First-principles data

zinc-blende MnN in F-43m
functional: r²SCAN
volumetric mass density: 6.075 g/cc
mean NN distance: 1.829 Å
a-axis length: 4.224 Å
average Mn-site bond length (4 nearest neighbors): 1.829 Å

ordered FrMnBr2.5Cl0.5 in Amm2, no. 38
functional: HSE
remark: not the ground state
volumetric mass density: 4.718 g/cc
mean NN distance: 2.890 Å
a-axis length: 6.575 Å
unit-cell parameter b: 7.836 Å
unit-cell parameter c: 13.54 Å
Cl–neighbour distance averaged over the 2 closest atoms: 2.526 Å

Al4RhRu3 in Pmmm, no. 47
functional: r²SCAN
volumetric mass density: 8.063 g/cc
mean NN distance: 2.569 Å
a-axis length: 2.974 Å
unit-cell parameter b: 4.217 Å
unit-cell parameter c: 8.440 Å
average Rh-site bond length (14 nearest neighbors): 2.754 Å

Li2CdI4 in C2/m
functional: HSE
volumetric mass density: 4.322 g/cc
mean NN distance: 2.780 Å
a-axis length: 14.56 Å
unit-cell parameter b: 4.418 Å
unit-cell parameter c: 7.756 Å
conventional unit cell angle β: 102.6 degrees

CuMg in P4/mmm, no. 123
functional: r²SCAN
volumetric mass density: 4.808 g/cc
mean NN distance: 2.701 Å
a-axis length: 3.101 Å
unit-cell parameter c: 3.156 Å
average Cu-site bond length (11 nearest neighbors): 2.810 Å

BaSr3Te4 in Cmmm
functional: r²SCAN
volumetric mass density: 4.811 g/cc
mean NN distance: 3.370 Å
a-axis length: 9.618 Å
unit-cell parameter b: 13.60 Å
unit-cell parameter c: 4.807 Å
average Sr-site bond length (6 nearest neighbors): 3.380 Å

Si2SeS3 in C2
functional: r²SCAN
volumetric mass density: 2.742 g/cc
mean NN distance: 2.162 Å
a-axis length: 10.36 Å
unit-cell parameter b: 5.587 Å
unit-cell parameter c: 5.697 Å
conventional unit cell angle β: 121.8 degrees

Al2Cu2PdPtTi2 in P-4m2, no. 115
functional: r²SCAN
volumetric mass density: 8.419 g/cc
mean NN distance: 2.641 Å
a-axis length: 4.310 Å
unit-cell parameter c: 6.140 Å
average Pd-site bond length (8 nearest neighbors): 2.643 Å

CuAgYSi2 in I-4m2, no. 119
functional: r²SCAN
volumetric mass density: 6.177 g/cc
mean NN distance: 2.535 Å
a-axis length: 4.054 Å
unit-cell parameter c: 10.35 Å
average Ag-site bond length (4 nearest neighbors): 2.482 Å

Hg4Mg2Se5S in Cm, no. 8
functional: HSE
volumetric mass density: 6.379 g/cc
mean NN distance: 2.569 Å
a-axis length: 7.402 Å
unit-cell parameter b: 12.84 Å
unit-cell parameter c: 7.402 Å
conventional unit cell angle β: 109.0 degrees

WTiS2Te2 in P3m1, no. 156
functional: r²SCAN+D3(BJ)
volumetric mass density: 6.843 g/cc
mean NN distance: 2.527 Å
a-axis length: 3.432 Å
unit-cell parameter c: 13.11 Å
average W-site bond length (6 nearest neighbors): 2.584 Å

Ni3V2O8 in Cmce
functional: HSE
volumetric mass density: 4.853 g/cc
mean NN distance: 1.779 Å
a-axis length: 5.929 Å
unit-cell parameter b: 11.38 Å
unit-cell parameter c: 8.234 Å
Ni–neighbour distance averaged over the 6 closest atoms: 2.063 Å
measured: density 4.86 g/cm³ (powder, X-ray density, X-ray and neutron diffraction), a = 5.934, b = 11.383, c = 8.238 Å (299 K, diffraction, on the paper's own axes)